Pd₂BiTe (P-6m2) / DFT-r2SCAN / square root of the Fermi-surface average of v_F² 7.09 10⁵ m/s / a-axis plasma frequency 5.46 eV / intraband plasma frequency for b-axis polarisation 5.46 eV / ωp (E ∥ c) 4.78 eV
CuSc₅S₈ (F-43m) / DFT-r2SCAN / formation enthalpy -1.96 eV per atom
Pb3(BO3)2 (C2/m) / DFT-HSE06 / calculated band gap 4.00 eV
Sr₄CaAl₉ (R-3m) / DFT-r2SCAN / modulus of elasticity in shear 32 GPa / Young modulus 79 GPa
KSbB₂O₆ (Cc) / DFT-HSE06 / V/N 12.5 Å³/atom [experiment: volume = 12.15 Å³/atom (293 K, diffraction)]
praseodymium scandium oxide (Pnma) / full matrix elements in PBEsol, on HSE06's bands / electron mobility μe (full matrix elements) 9 cm²/(V s)
Ru2B3 (P63/mmc) / DFT-r2SCAN / lowest principal value of ρe-ph at 300 K from the r2SCAN functional 4.34 micro-ohm cm
US₂O₉ (P-1) / DFT-r2SCAN / r2SCAN electronic dielectric constant 2.89
zincblende magnesium sulphide / DD-r²SCANH / difference between the lowest direct and fundamental band gaps (E_dir − Eg) in DD-r2SCANH 0.00 eV
PrRh2P (Cmcm) / r²SCAN, with independent particles / optical constant k of the film at 365 nm 2.53 / refractive index n of the film at 365 nm 2.43
TiVFe₆ (P4/mmm), double counting: fixed, bands: r2scan, kelvin: 600 / r²SCAN+DMFT at 600 K with a fixed double counting, paramagnetic, with an assumed rate for phonons / DMFT-calculated specific electrical resistance at 600 K 99 micro-ohm cm / S(600 K) from paramagnetic DMFT 9 μV/K
MgZn₃S₄ (P-43m) / r²SCAN with independent particles and HSE06's gap / Abbe number (νd) 20.6 / polarization-dependent absorption edge shift 0.00 eV / IPA optical dielectric constant 4.85 / theoretical maximum solar cell efficiency for a film 500 nm thick 0.9 % / optical absorption coefficient α at 589 nm 0.00 per μm
spinel ZnSc₂S₄, (100) slab / DFT-r2SCAN / surface formation energy 0.70 J m⁻²
Sn₃Te₄ (Pm-3m), (100) slab / DFT-r2SCAN (remark: perhaps lowered by a distortion) / surface formation energy 0.09 J m⁻²
NaTaB4 (P6/mmm) / Ziman's formula (on r²SCAN's electron-phonon coupling, with PBEsol's spin-orbit correction) / relative increase in electron-phonon resistivity with temperature at 300 K in r²SCAN (spin-orbit correction included, if any) 0.580 % per K
Hf2ZrC2 (C2/m) / DFT-r2SCAN / highest zone-centre vibrational wavenumber excluding the longitudinal-optical (LO) shift 632 1/cm / minimum optical vibrational frequency 130 1/cm / RMS phonon frequency 379 1/cm
Ca2ZnAsN (P21/m) / r²SCAN+rVV10 / modulus of elasticity in shear 43 GPa / Young modulus 106 GPa
La2Sn2O7 (Fd-3m) / Boltzmann equation in the hybrid HSE06 / off-diagonal share of the lattice thermal conductivity at 300 K in an HSE06 BTE calculation 6.86 % / max-to-min anisotropy ratio of the phonon thermal conductivity at 300 K from HSE06 BTE calculations 1.00 / κL along the lowest-κ direction at 300 K (HSE06, BTE) 6.54 W/m-K / average fractional linewidth Γ/ω at T = 300 K from the HSE06 phonon BTE 2.34 % / HSE06-BTE ⟨κl⟩ at 300 K 6.54 W/m-K / average lattice thermal conductivity at 300 K for a grain size of 20 nm (HSE06) 2.18 W/m-K
ScGaTe3 (Cmc21) / strained cells' stresses (r²SCAN+rVV10) / longitudinal modulus used as AMSET input 50 GPa
KLiTe (P4/nmm) / DFT-r2SCAN / bulk modulus K 21 GPa
Sc₅SbSe₄ (R-3m) / r²SCAN, with independent particles / optical constant k of the film at 365 nm 1.06 / refractive index n of the film at 365 nm 2.22
Ca3AuN (Pm-3m) / time-dependent r²SCAN / energy loss at the strongest EEL peak by time-dependent density functional theory 11.9 eV
Bi2TeO6 (Cmce), (101) surface / DFT-r2SCAN / surface formation energy 0.95 J m⁻²
AgZn₂InS₄ (I-42m) / DFT-HSE06 / Nv*K* (electrons, HSE06) 0.9 / HSE06 electron effective mass along the lightest direction 0.20 mₑ / HSE06 electron effective mass along the heaviest direction 0.20 mₑ / minimum vertical separation between the two lowest conduction bands near the CBM (HSE06) 1.96 eV / assured Fermi surface complexity factor for electrons from HSE06 0.9 / assured electron DOS mass mde calculated with the HSE06 hybrid functional 0.19 mₑ